DFT results

Compound & Symmetry & Functional & Result & experimental value \\
\hline
NaSrTaS4 & P21/m & r²SCAN+rVV10 & theoretical least direct gap 2.61 eV; theoretical band gap with spin-orbit coupling 2.55 eV & - \\
Li3Tc2O6 & C2/m & HSE06 & theoretical least direct gap 0.65 eV & - \\
Li2TlAsBr6 & R-3 & r²SCAN+rVV10 & theoretical least direct gap 2.63 eV; theoretical band gap with spin-orbit coupling 2.30 eV & - \\
Ag8SnSe6 & Pmn21 & HSE06 & theoretical least direct gap 0.84 eV; theoretical band gap with spin-orbit coupling 0.80 eV; theoretical least direct gap with spin-orbit coupling 0.80 eV & band gap 0.8 eV (powder, optical absorption), band gap 0.82 eV \\